Simulation summary

We ran PBEsol on HSE06 bands + spin-orbit coupling on MgLiCsTe2 [I-4m2] and found that its orientation-averaged electron mobility at 300 K is 75.08 cm²/Vs, its electron mobility in the ab plane at 300 K is 81.26 cm²/Vs and its electron mobility parallel to c at 300 K is 62.73 cm²/Vs.
We ran PBEsol on HSE06 bands + spin-orbit coupling on Al3As2Sb [P3m1] and found that its orientation-averaged electron mobility at 300 K is 381.6 cm²/Vs, its electron mobility in the ab plane at 300 K is 387.8 cm²/Vs, its electron mobility parallel to c at 300 K is 369.1 cm²/Vs, its μ_p at 300 K (isotropic average) is 307.4 cm²/Vs, its hole drift mobility μ_p (⊥ c, T = 300 K) is 448.7 cm²/Vs and its μ_h,c (300 K) is 24.59 cm²/Vs.
We ran PBEsol on HSE06 bands + spin-orbit coupling on herzenbergite (SnS) ((100) in-plane biaxial strain of +2%) and found that its orientation-averaged electron mobility at 300 K is 164.9 cm²/Vs, its mean electron mobility in the plane of strain at 300 K is 181.0 cm²/Vs, its electron mobility perpendicular to the strained plane at 300 K is 132.7 cm²/Vs, its μ_p at 300 K (isotropic average) is 13.83 cm²/Vs, its mean mobility of holes parallel to the strained plane at 300 K is 17.48 cm²/Vs and its component of the hole mobility tensor normal to the strained plane at 300 K is 6.542 cm²/Vs. Experiment gives SnS (Pnma) an electron mobility of 92 cm²/(V s) (single crystal, 1.7e+18 carriers per cm³, 298 K, n-type, S-deficient SnS1-x (Sn:S about 1:0.96)). Experiment gives unstrained SnS (Pnma) a hole mobility of 90 cm²/(V s) (295 K).
We ran PBEsol on HSE06 bands + spin-orbit coupling on AlTe [R3m] (at 1.5 gigapascals) and found that its orientation-averaged electron mobility at 300 K is 224.7 cm²/Vs, its electron mobility in the ab plane at 300 K is 224.0 cm²/Vs, its electron mobility parallel to c at 300 K is 226.0 cm²/Vs, its μ_p at 300 K (isotropic average) is 310.9 cm²/Vs, its hole drift mobility μ_p (⊥ c, T = 300 K) is 155.2 cm²/Vs and its μ_h,c (300 K) is 622.2 cm²/Vs.